{"compound": "PbSb2S4", "space_group": "R-3m, no. 166", "method": "r2SCAN", "volume [Å³/atom]": 25.7}
{"compound": "IrPtO4", "space_group": "Fdd2, no. 43", "method": "PBEsol", "volume [Å³/atom]": 10.6}
{"compound": "CuSrP", "space_group": "P6_3/mmc, no. 194", "method": "r2SCAN", "volume [Å³/atom]": 20.7}
{"compound": "titanium phosphide", "space_group": "Fm-3m, no. 225", "method": "PBEsol", "volume [Å³/atom]": 15.0}
{"compound": "WTa2K2O9", "space_group": "P31m, no. 157", "method": "r2SCAN", "volume [Å³/atom]": 13.3}
{"compound": "Lu2Te4O11", "space_group": "C2/c, no. 15", "method": "r2SCAN+rVV10", "volume [Å³/atom]": 13.8, "measured": "volume = 13.98 Å³/atom (293 K, diffraction)"}
{"compound": "Nb4C2PBr2", "space_group": "R3m, no. 160", "method": "r2SCAN+rVV10", "volume [Å³/atom]": 16.2}
{"compound": "NbBaO2N", "space_group": "Pmc2_1, no. 26", "method": "r2SCAN+rVV10", "volume [Å³/atom]": 14.2}
{"compound": "γ-indium sulfide", "space_group": "P-3m1, no. 164", "method": "r2SCAN+rVV10", "volume [Å³/atom]": 22.7, "measured": "In2S3 (R-3c): volume = 21.83 Å³/atom (diffraction)"}
{"compound": "cesium strontium iodide", "space_group": "Pnma, no. 62", "method": "r2SCAN", "volume [Å³/atom]": 50.5}
{"compound": "AgNaSe", "space_group": "P4/nmm, no. 129", "method": "r2SCAN", "volume [Å³/atom]": 21.7}
{"compound": "Hg7Ag2P8Br6", "space_group": "C2/m, no. 12", "method": "r2SCAN", "volume [Å³/atom]": 24.8, "measured": "volume = 24.31 Å³/atom (173 K, diffraction)"}
{"compound": "trirutile-type magnesium tantalate", "method": "r2SCAN", "volume [Å³/atom]": 11.4, "measured": "volume = 11.38 Å³/atom (diffraction)"}
{"compound": "sodium yttrium oxide", "space_group": "P6_3/mmc, no. 194", "method": "HSE06", "volume [Å³/atom]": 14.0, "measured": "NaYO2 (C2/c): volume = 13.62 Å³/atom (diffraction)"}
{"compound": "NaZr2(PO4)3", "space_group": "R-3c", "method": "r2SCAN+rVV10", "volume [Å³/atom]": 14.1, "measured": "volume = 14.15 Å³/atom (diffraction)"}
{"compound": "Rh2HfMg", "space_group": "Fm-3m, no. 225", "method": "PBEsol", "volume [Å³/atom]": 15.6}
{"compound": "Be2ScC2", "space_group": "P-3m1, no. 164", "method": "r2SCAN", "volume [Å³/atom]": 9.1}
{"compound": "CoLaBN", "space_group": "P4/nmm, no. 129", "method": "r2SCAN", "volume [Å³/atom]": 12.8}
{"compound": "PdHg2F4", "space_group": "Immm, no. 71", "method": "rev-vdW-DF2", "volume [Å³/atom]": 18.3}
{"compound": "La2BaSiN4", "space_group": "I-42d, no. 122", "method": "r2SCAN", "volume [Å³/atom]": 16.4}
{"compound": "PtKP", "space_group": "P2_13, no. 198", "method": "r2SCAN", "volume [Å³/atom]": 22.4}
{"compound": "Hf6Zr2N", "space_group": "P-3m1", "method": "r2SCAN", "volume [Å³/atom]": 20.5}
{"compound": "Hg3Rb2Se4", "space_group": "C222, no. 21", "method": "r2SCAN+rVV10", "volume [Å³/atom]": 30.1}
{"compound": "In3ThY2Lu2", "space_group": "Cmcm, no. 63", "method": "r2SCAN", "volume [Å³/atom]": 28.6}